crystal; space group; system; functional; remark; result; experiment
LiAgNb2O6; R3; -; WC; -; atomic volume 12 Å^3/atom; -
MnNbSi2; P21; +0.8% uniaxial strain along [010]; PBEsol; -; atomic volume 14 Å^3/atom; -
FeAs; P63/mmc; started as wurtzite; AM05; not the ground state; net magnetic moment μ 0.8 μ_B/atom; -
monoclinic In₄S₃Te₃; C2/m; +2% biaxial strain in the (100) plane; r2SCAN+rVV10; doubtful; DOS near EF (about ±0.2 eV) 0.107 states/eV per atom; -
tetragonal KMgSb; P4/nmm; -; PBEsol+D3(BJ); -; me* 0.25 mₑ; -
Hf3ZrC4; R-3m; -1.5% uniaxial strain along [0001]; PBE; -; average transverse strain 0.326 %; -
tetragonal BaMnSb₂; I4/mmm; at 0.5 GPa; PBE0; -; highest spin moment of any atom 4.286 Bohr magnetons; BaMnSb2 (I4/mmm): ordered moment 3.95 μB (for Mn, at 4 K, by neutron diffraction, on a single crystal)
Heusler MnRu2Si; Fm-3m; +3% biaxial strain in the (001) plane, other dimensions held; PBE; -; net magnetic moment μ 0.8 μ_B/atom; -
orthorhombic TiNbO₄; Cmmm; -; PBE; -; atomic volume 11 Å^3/atom; -
orthorhombic In₄Ga₂As₃Sb₃; Amm2; at 3 GPa; PET-MAD-S 1.6 (machine-learned potential); -; atomic volume 24 Å^3/atom; -
monoclinic Cd₄S₃Se; Cm; -4.5% biaxial strain in the (001) plane; PBE; -; direction-averaged in-plane stress σip (positive for tension) -3.219 GPa; -
hexagonal AgBSi; P6₃/mmc; -; LDA; -; DOS near EF (about ±0.2 eV) 0.150 states/eV per atom; -